Calculated properties

At the hybrid DFT (HSE06) level, zinc-blende cadmium telluride shows a theoretical E_gap of 1.49 eV. As measured, it has a band gap of 1.43 eV (zincblende, 298 K).
According to B3LYP, HfB2O5 [P21/c] has an incompressibility of 230 GPa. When it is measured, the bulk modulus is 223 GPa (single crystal, synchrotron single-crystal X-ray diffraction in a diamond anvil cell).
At the vdW-DF3-opt2 level, disilicon dinitride oxide (Si2ON2) [#36] shows an E_form of -1.75 eV/atom. As measured, it has a formation enthalpy of -925 kJ/mol (sinoite, 298.15 K).
At the rVV10 level, zircon-type LuVO4 [I41/amd] shows a cell parameter a of 7.090 Å and a unit cell dimension c of 6.296 Å. In the lab, it shows a = 7.026, c = 6.231 Å (zircon).
According to B3LYP, As1 Rb3 S11 Ta2 [#9] has a theoretical E_gap of 3.24 eV. When it is measured, the optical gap is 2.21 eV (powder, electronic absorption spectroscopy).
According to OFR2, PbBi2S4 [Pnma] has a theoretical smallest valence-to-conduction band separation at the same k-point of 1.18 eV.
At the revTPSS level, L21 Ni2HfAl shows an E_form of -0.62 eV/atom. Experiment gives it a formation enthalpy of -232.8 kJ/mol, or -0.6032 eV/atom (high-temperature direct synthesis calorimetry).
At the r2SCAN-L level, calcium iodide (CaI2) [#164] shows an E_form of -1.78 eV/atom. Measurements on it find a formation enthalpy of -537 kJ/mol (CdI2 type).
According to DFT-PBE, fluorite TbO2 [Fm-3m] (4f electrons in the valence) has a cell parameter a of 5.318 Å. Experiment gives TbO2 (Fm-3m) a = 5.213 Å (diffraction).
According to DFT-PBE, Au1 Nb3 [#223] has a cell volume per atom of 17.9 Å3/atom. Experiment gives Au1 Nb3 (Pm-3n) a volume of 17.73 Å³/atom (diffraction).
According to revPBE, Na3 Si17 [#227] has a cell parameter a of 14.854 Å. When it is measured, a = 14.717 Å (single crystal, X-ray diffraction from).
At the r2SCAN+rVV10 level, Ir1 Nb1 [#123] shows an incompressibility of 283 GPa. In experiments on it, the bulk modulus is 301 GPa (CuAu type).
According to vdW-DF-cx, As2 Li1 Sn2 [#166] has a P-wave velocity of 3.52 km s⁻¹, a transverse speed of sound of 1.98 km s⁻¹ and a Debye characteristic temperature of 227 K.
At the revTPSS level, heazlewoodite (nickel subsulfide) shows a spin moment of nickel of 0.00 μ_B.
At the DFT-PBEsol level, hexagonal La2O3 [P-3m1] shows an E_form of -3.46 eV/atom. In experiments on it, the formation enthalpy is -428.7 kcal/mol (hexagonal, 298.15 K).
According to BLYP, molybdenum tribromide (MoBr3) [#59] (remark: it relaxed far from the starting structure) has a spin moment of molybdenum of 1.65 μ_B.
At the BEEF-vdW level, cubic nickel disulfide shows an E_form of -0.22 eV/atom. In experiments on it, the formation enthalpy is -131.4 kJ/mol (298 K).
At the BEEF-vdW, with its ensemble's spread level, hexagonal yttrium disilicide shows an E_form of -0.50 eV/atom.
At the GLLB-SC level, löllingite-type ruthenium diarsenide (r²SCAN-relaxed geometry) shows a theoretical E_gap of 0.57 eV. In the lab, it shows an optical gap of 0.8 eV (powder, 295 K, approximate, diffuse reflectance).
At the PBE0 level, columbite-type calcium metaniobate shows a cell volume per atom of 12.6 Å3/atom. Experimentally, it has a volume of 12.41 Å³/atom (diffraction).
At the optB88-vdW level, B8 Cd12 Ge17 O58 [#81] shows an E_form of -1.86 eV/atom.
According to r2SCANh, lead germanate (Pb5Ge3O11) [#143] has an incompressibility of 37 GPa. Experiment gives it a bulk modulus of 39.51 GPa (trigonal, single crystal, 298 K, Hill average of single-crystal constants, adiabatic, ultrasonic pulse).
At the RPBE level, Cu2 Rb1 S4 V1 [#40] shows a theoretical smallest valence-to-conduction band separation at the same k-point of 1.19 eV. Experimentally, Cu2 Rb1 S4 V1 (Ama2) has a band gap of 1.45 eV (optical measurement).
According to optB88-vdW, orthorhombic barium bromide [#62] has a cell parameter a of 8.261 Å, a cell parameter along the b axis of 4.949 Å and a unit cell dimension c of 9.958 Å. When it is measured, a = 8.276, b = 4.956, c = 9.919 Å (quoted from Brackett et al., on the paper's own axes).